We ran r2SCAN+rVV10 on the (110) surface of CaTl2Bi (P4/mmm) and found that its electron work function is 3.71 eV. We ran r2SCAN on interstitial S in ScHf3N4 (Pm-3m) (remark: with one N atom pushed out of its site, with the framework broken) and found that its binding energy of a single interstitial S atom is -5.66 eV. We ran r2SCAN+rVV10 on CsK₃ (10-12) (P6₃/mmc) and found that its E_surf is 0.13 J/m^2. When Mg₂CdZn₂S₅ (Cmc2₁) is calculated with HSE06, the magnetic moment per atom is 0.00 μB per atom. We ran PBEsol on Mg₂IrSn (P6₃/mmc) and found that its modulus of rigidity is 47 GPa and its Young's modulus (Y) is 122 GPa. We ran r2SCAN on Ta₃Si₂N (P4₁32) and found that its mass per unit volume is 12.48 g/cm³, its E_compound − E_competing phases is 329 meV/atom, its atomisation energy per atom is 6.87 eV atom⁻¹ and its Fermi-level density of states is 0.47 per eV per atom. We ran r2SCAN on La₁₂Y₁₁BiO₂₄(O₂)₁₂ (Cm) and found that its E_f is -3.06 eV atom⁻¹. When the (221) surface of Zr8N7 (C2/m) is calculated with r2SCAN, the electron work function is 2.45 eV. We ran LDA on Ti₃Ru (Immm) and found that its mass per unit volume is 6.90 g/cm³, its E_compound − E_competing phases is 1 meV/atom and its Fermi-level density of states is 1.09 per eV per atom. Experimentally, Bi3O2S3 (I4/mmm) has a volume of 20.31 Å³/atom (diffraction). We ran r2SCAN+rVV10 on Bi3O2S3 (I4/mmm) and found that its volume is 20.6 Å^3/atom. We ran the study of doping limits (r2SCAN, against HSE06's band edges) on Zr3SnO8 (P-43m) and found that its n-type doping limit (E_CBM − EF) is 1.57 eV and its p-type Fermi level limit above Ev is 1.87 eV. When a neutral vacancy on the Co sublattice in LaCoAl₄ (Pmma) is calculated with r2SCAN, the change in net magnetic moment per vacancy is 0.00 Bohr magnetons. When the (010) surface of DyFe6Ge6 (Cmcm) is calculated with r2SCAN (remark: on the DyFe2Ge2 side of (010), O next to Dy and Fe, H to Dy, Fe and Ge), the final-state energy for H₂O dissociation onto adjacent sites (r2SCAN) is -0.85 eV. When BaRhF5 (C2/c) is calculated with r2SCAN, the mass per unit volume is 4.39 g/cm³, the E_compound − E_competing phases is 118 meV/atom and the atomisation energy per atom is 4.49 eV atom⁻¹. Experimentally, Ga2AsP (alloy, F-43m) has a band gap of 2.0 eV (300 K). When CuAu-ordered Ga₂AsP is calculated with HSE06, the computed bandgap is 1.89 eV. We ran PBEsol on Ti₆Si₂B (20-21) (P-62m) and found that its E_surf is 2.52 J/m^2.